Simulation summary

With r2SCAN, we obtain for AuCu3-type YIn3 a bulk modulus B0 of 61 GPa.
With r2SCAN, we obtain for Ca2PdSi (P21/m) a volume of 24.7 Å^3/atom.
With HSE06, we obtain for dicalcium ruthenate (Pbca) a calculated smallest direct gap of 1.29 eV.
Calculations on half-Heusler LiMgBi (F-43m) with HSE06 yield a calculated smallest direct gap of 1.07 eV and a calculated band gap including spin-orbit coupling of 0.43 eV. Experiment gives LiMgBi (F-43m) a band gap of 0.4 eV (antifluorite type).
Calculations on AuTaS2 (P-6m2) with r2SCAN yield a magnetic moment per atom of 0.00 μB per atom.
Calculations on Co3Cr4(PO4)6 (P-1) with r2SCAN+U yield a site magnetic moment (max.) of 2.62 μB, a spontaneous magnetization of 0.00 T and a magnetic energy difference ΔE = E_other − EFM (lowest-energy other order) of -7 meV per magnetic atom.
With r2SCAN, we obtain for magnesium metagermanate ilmenite a calculated smallest direct gap of 5.00 eV. Experimentally, MgGeO3 (Pbca) has an optical gap of 5.68 eV (polycrystal, 295 K, diffuse reflectance).
With r2SCAN, we obtain for baddeleyite-type tantalum oxide nitride a bulk modulus B0 of 292 GPa.
Calculations on CaTi2SnO6 (Amm2) with HSE06 yield a calculated smallest direct gap of 2.99 eV, a calculated band gap including spin-orbit coupling of 2.99 eV, a crystal density of 4.51 g cm⁻³ and an energy relative to competing phases of 44 meV per atom.
Calculations on a (102) slab of Zr2Ta3Ge4 (P21/c) with r2SCAN yield a workfunction of 4.30 eV.
Calculations on a (001) slab of MgTi4N5 (I4/m) with RPBE yield a nitrogen adsorption energy calculated with the RPBE functional of 1.39 eV.
With r2SCAN, we obtain for a (110) slab of clinoenstatite (magnesium metasilicate) (P21/c) an E_vac − E_VBM of 7.25 eV.
With r2SCAN, we obtain for the (010) surface of BaV2O6 (C222) (remark: a learned potential puts a cut that couldn't be used 0.23 J/m² lower) a semilocal EA of 5.20 eV and an E_vac − E_VBM (semilocal DFT) of 8.50 eV.
Calculations on dolomite-type SrSn(BO3)2 with HSE06 yield a volume of 11.9 Å^3/atom. When it is measured, the volume is 11.82 Å³/atom (diffraction).
Calculations on PbMg2F6 (P-31m) with derived from HSE06, and from the study of self-trapping (r2SCAN+rVV10, with the carrier's self-interaction removed), with any spin-orbit correction yield a calculated band gap (including any spin-orbit correction) minus the self-trapped hole level depth of 3.10 eV.
With HSE06, we obtain for Mg2PbSnP4 (I-4) a calculated smallest direct gap of 1.48 eV.